Computed values

| Formula | Symmetry | System | Functional | Computed energy gap [eV] | measured |
|---|---|---|---|---|---|
| TiAu₂ | P2/m, #10 | - | HSE06 hybrid DFT | 0.0 | - |
| CaAuO₂ | C2/m, #12 | lattice fixed to that of SrAuO₂ | DFT (PBEsol) | 1.5 | - |
| PbSbO2Br | P21/m | - | HSE06 hybrid DFT | 3.4 | PbSbO2Br (alloy, I4/mmm): band gap 2.67 eV (UV/Vis diffuse reflectance) |
| Sn₃Si₂Ge | Imm2, #44 | biaxially strained by -0.5% in the (001) plane | MVS | 0.8 | - |
| zinc-blende gallium(III) nitride | - | - | LDA (VWN) | 1.7 | band gap 3.28 eV |
| BaTiN2 | I-42d | at 10 GPa | PBEsol+DMFT | 2.7 | - |
| omega-niobium metal | - | - | PBEsol+DMFT | 0.0 | Nb (Im-3m): band gap 0 eV (a metal, no gap) |
| ScPd₂Zn | P4/mmm, #123 | - | rVV10 | 0.0 | - |
| ZnAg | P4/nmm, #129 | - | r2SCAN+D4 | 0.0 | ZnAg (phase not stated): band gap 0 eV (metallic, no gap) |
| gold trifluoride | P6₃22, #182 | - | WC | 0.0 | - |
| CsZnBiF₆ | P312, #149 | - | HISS | 6.4 | - |
| Y₂Co₂In | Immm, #71 | lattice fixed to that of Y₂Ir₂In | HSE06 hybrid DFT | 0.0 | - |
| La₂NiPd | P4/mmm, #123 | - | rSCAN | 0.0 | - |
| GaAl₂N₃ | P4/nmm, #129 | biaxially strained by +1.2% in the (110) plane | PBEsol+D3(BJ) | 2.0 | GaAl2N3 (alloy, P63mc): band gap 4.87 eV (film, optical transmittance and reflectance) |
| Sn₃PbS₃Se | Cm, #8 | - | HSE06 hybrid DFT | 0.4 | - |
| Hf₂ZrSeTe₅ | P3m1, #156 | - | HISS+SOC | 0.0 | - |